First-principles data

Formula; Symmetry; Case; experiment; Method; Remark; Result
coloradoite (mercuric telluride); -; -; -; r2SCAN; -; highest zone-centre vibration of the computed cell 127.3 cm⁻¹
WAuSe4; P2/m; -; -; HSE06; -; volume 23.7 Å³/atom
RbNa₂BiBr₆; R3; -; -; HSE06; -; calculated band gap 4.49 eV
SnSi₂; Imm2; -; -; GFN1-xTB (tight binding); -; volume 25.0 Å³/atom
Ca₁₀CuAg; I4/mmm; -; -; r2SCAN; -; "lattice constant a 5.323 Å; lattice constant c 30.62 Å; density 2.190 g/cm³; mean distance to the nearest neighbour 3.467 Å; shortest distance from Ag to its first shell of neighbours 3.171 Å; longest distance from Ag to its first shell of neighbours 3.171 Å"
BaHfSb₂O₈; C2/m; -; -; r2SCAN; doubtful; hole mass (harmonic mean over directions) 3.544 m_e
Sb₂Al₃P₅; I4̄m2; pressure: 3 GPa; -; OFR2; -; volume 22.3 Å³/atom
Ru₃ZrSi₂; P3̄m1; -; -; MS2; -; density of states within about 0.4 eV of the Fermi level 0.153 states/eV per atom
Ir₂AgAuSn₈; I4/mmm; -; -; r2SCAN; -; "lattice constant a 6.500 Å; lattice constant c 13.21 Å; density 9.756 g/cm³; mean distance to the nearest neighbour 2.798 Å; shortest distance from Au to its first shell of neighbours 2.877 Å; longest distance from Au to its first shell of neighbours 2.877 Å"
TaPt; Pmma; uniaxially strained by -2% along [001]; -; r2SCAN; -; "density of states within about 0.2 eV of the Fermi level 0.770 states/eV per atom; mean Fermi velocity 4.077 10⁵ m/s; energy relative to the unstrained cell 7.326 meV/atom; uniaxial stress, positive in tension -7.528 GPa"
In3GaAlP5; Cm; at 6 GPa; -; r2SCAN; -; "lattice constant a 13.14 Å; lattice constant b 3.948 Å; lattice constant c 9.703 Å; density 4.518 g/cm³; mean distance to the nearest neighbour 2.368 Å; shortest distance from P to its first shell of neighbours 2.310 Å"
Hg₄Se₃Te; Cm; -; -; MACE-MPA-0 (machine-learned potential); without LO-TO splitting; top optical phonon 146 cm-1
barium monoaluminate; P6₃22; uniaxially strained by +1.5% along [11̄00]; "unstrained BaAl2O4 (P63): density = 3.99 g/cm³; unstrained BaAl2O4 (P6322): a = 5.227, c = 8.802 Å (diffraction)"; HSE06; -; "lattice constant a 5.259 Å; lattice constant c 8.869 Å; density 4.034 g/cm³; mean distance to the nearest neighbour 1.909 Å; shortest distance from Ba to its first shell of neighbours 2.888 Å; longest distance from Ba to its first shell of neighbours 3.055 Å"
Pb4HgS3Se2; I4mm; -; -; r²SCAN+SOC; -; density of states within about 0.2 eV of the Fermi level 0.058 states/eV per atom
LuSF; P4/nmm; -; LuSF (R-3m): volume = 18.72 Å³/atom (diffraction); PBEsol; -; volume 15.0 Å³/atom
BaSrBi₂S₅; Cm; -; -; HSE06; -; calculated band gap 2.04 eV